Calculated properties

## ZnAsSe2S (space group P-1, triclinic)
rVV10 results
modulus of rigidity (Hill average): 13.42 GPa
E_Hill: 35.35 GPa
VRH Poisson's ratio: 0.318

## K4H3F (space group I4/mmm, tetragonal), at p = 1.5 GPa
DFT-HSE06 results
calculated lowest direct bandgap: 4.813 eV

## molybdic anhydride (MoO3) (space group P63, hexagonal)
DFT-HSE06 results
calculated lowest direct bandgap: 3.910 eV
experiment: MoO3 (orthorhombic alpha-MoO3, Pnma): smallest direct gap = 3.2 eV (nanostructure, diffuse reflectance spectroscopy)

## Ta (space group Im-3m)
DFT-r2SCAN results
lattice parameter a: 3.307 Å
density: 16.61 g/cc
mean nearest-neighbor separation: 2.864 Å
distance from tantalum to the closest atom in its first coordination shell: 2.864 Å
longest Ta–X distance (X = first-shell neighbor): 2.864 Å
experiment: a = 3.3 Å (cubic), density = 16.7 g/cm³ (bcc, 293 K)

## molybdenum triselenide (MoSe3) (space group P6322, hexagonal)
DFT-PBEsol results
D(E) averaged from about 0.2 eV below to about 0.2 eV above E_F: 0.749 states/eV per atom

## SrSnF6 (space group R-3)
PET-MAD-S 1.6 (machine-learned potential) results
modulus of rigidity (Hill average): 25.04 GPa
E_Hill: 64.47 GPa
stiffness matrix element C11: 86.02 GPa
stiffness matrix element C12: 38.70 GPa
stiffness matrix element C13: 20.17 GPa
stiffness matrix element C33: 126.1 GPa

## Fe6Al3VSi2 (space group Cmmm, orthorhombic)
DFT-PBEsol results
lowest Γ-point phonon frequency excluding acoustic modes (imaginary reported as negative): 186.0 cm^-1

## SrCdS2O8 (space group R-3, rhombohedral)
r2SCAN+D4 results
total (electronic + ionic) dielectric constant: 8.7

## Cd5SeTe4 (space group I-4, tetragonal)
DFT (LDA) results
reciprocal of the direction-averaged inverse hole effective mass: 0.102 mₑ

## Ta2Ti3N5 (space group P-6m2, hexagonal), with the lattice vectors of Ta2W3N5
DFT-PBEsol results
spin polarization near E_F: -4.00 %
highest spin magnetic moment among all atomic sites: 0.351 μB

## Ga4AlAs3N2 (space group C2, monoclinic), at p = 12 GPa
HISS results
lowest Γ-point phonon frequency excluding acoustic modes (imaginary reported as negative): 116.1 cm^-1

## CsMnSe2 (space group I-4m2)
BEEF-vdW results
V/N: 32.0 Å3/atom

## ZrVCo (space group Imma)
DFT-r2SCAN results
D(E) averaged from about 0.4 eV below to about 0.4 eV above E_F: 0.988 states/eV per atom
frequency of the highest optical mode at Γ in the computed cell: 302.1 cm^-1

## Ga2Al2N3P (space group Cm, monoclinic)
DFT-r2SCAN results
remark: without LO-TO splitting
highest optical phonon frequency at Γ: 676 cm^-1

## ZrV2Mo3 (space group Cmmm, orthorhombic)
PET-MAD-S 1.6 (machine-learned potential) results
lowest Γ-point phonon frequency excluding acoustic modes (imaginary reported as negative): 128.9 cm^-1

## TiPd3 (space group I4/mmm)
DFT-PBEsol results
lowest Γ-point phonon frequency excluding acoustic modes (imaginary reported as negative): 141.0 cm^-1

## caesium hexafluorohafnate (Cs2HfF6) (space group Fm-3m, cubic)
DD-r2SCANH results
calculated bandgap: 12.95 eV

## Ag3AuSe2 (space group R32, rhombohedral), uniaxially strained by -1% along [11-20]
optB86b-vdW results
D(E) averaged from about 0.2 eV below to about 0.2 eV above E_F: 0.067 states/eV per atom

## CuNiO2 (space group C2/m, monoclinic)
DFT (LDA) results
total magnetic moment per atom: 0.24 μB per atom

## PtPdSi4 (space group P4/mmm, tetragonal)
DFT-HSE06 results
compression modulus: 153 GPa

## Sr5Se4Te (space group I4/m, tetragonal)
r2SCAN+D4 results
reciprocal of the direction-averaged inverse hole effective mass: 0.458 mₑ

## Ga2Al4P3As3 (space group P3m1, trigonal)
DFT-PBEsol results
stiffness matrix element C13: 37.64 GPa
stiffness matrix element C33: 165.0 GPa
stiffness matrix element C44: 34.43 GPa
VRH Poisson's ratio: 0.268
empirically estimated Vickers hardness: 6.469 GPa
polycrystalline P-wave velocity: 6.100 km s⁻¹

## Cs3Au3P2 (space group R-3m), +2.25% uniaxial strain along [11-20], other dimensions held
DFT-r2SCAN results
lowest Γ-point phonon frequency excluding acoustic modes (imaginary reported as negative): 30.01 cm^-1

## BiSbSTe2 (space group C2/m, monoclinic)
r2SCAN+rVV10 results
remark: doubtful: the gap is so narrow that the bands may be crossed or inverted
calculated bandgap: 0.10 eV